Simulation summary

At the hybrid DFT (HSE06) level, trigonal Pb3STe2 [P-3m1, No. 164] shows a computed band gap of 1.0 eV.
At the DFT-LDA level, trigonal TiPt2S2Se4 [P3m1, No. 156] (-0.5% biaxial strain in the (0001) plane) shows a volume of 19 Å³/atom.
According to hybrid DFT (HSE06), monoclinic Ga3AlN3Sb [Cm, No. 8] (-1.2% biaxial strain in the (001) plane) has a volume of 14 Å³/atom.
According to DD-r2SCANH, trigonal In2GaN3 [P-3m1, No. 164] (at 10 GPa) has a computed band gap of 2.0 eV.
At the hybrid DFT (HSE06) level, Sr3CaS4 [P4/mmm] shows a computed band gap of 3.4 eV.
At the DFT (r2SCAN) level, Au2AgZn [Pm] shows a formation energy of -0.1 eV/atom.
According to hybrid DFT (HSE06), monoclinic Cd2GeSn3Se6 [C2/m, No. 12] (remark: doubtful: it includes the strain energy of another functional's geometry) has an energy of mixing from CdSnSe2 and GeSnSe2 in the P4/mmm structure of 4.815 meV/atom.
According to hybrid DFT (HSE06), YOF [Pnma] has a computed smallest direct gap of 7.405 eV. As measured, YOF (R-3m) has a band gap of 7.2 eV (powder).
At the DFT (r2SCAN) level, HP-Bi2O3 shows a lattice constant a of 7.803 Å, a lattice constant c of 6.086 Å, a density of 9.643 g/cm³, a mean distance to the nearest neighbour of 2.122 Å, a shortest distance from O to its first shell of neighbours of 2.117 Å and a longest distance from O to its first shell of neighbours of 2.413 Å. As measured, Bi2O3 (α, P21/c) has a density of 9.2 g/cm³ (directly measured density).
At the rVV10 level, trigonal Sn3S2Se2Te2 [P3m1, No. 156] (remark: without LO-TO splitting) shows a highest zone-center phonon of 266 cm-1.
At the hybrid DFT (HSE06) level, monoclinic LiHg2TlSe2S2 [C2, No. 5] shows a computed smallest direct gap of 1.043 eV.
According to optB88-vdW, half-Heusler TiCoAs [F-43m, No. 216] has a formation energy of -0.8 eV/atom.